Computed values

Measurements on unstrained PdSe2 (Pbca) find a band gap of 0.4 eV (powder, resistivity). When pyrite-type PdSe2 (+2.25% biaxial strain in the (001) plane, other dimensions held) is calculated with DFT-r2SCAN, the calculated band gap is 0.00 eV. We ran TM on Hf4InPC2 in P-6m2 and found that its calculated band gap is 0.00 eV.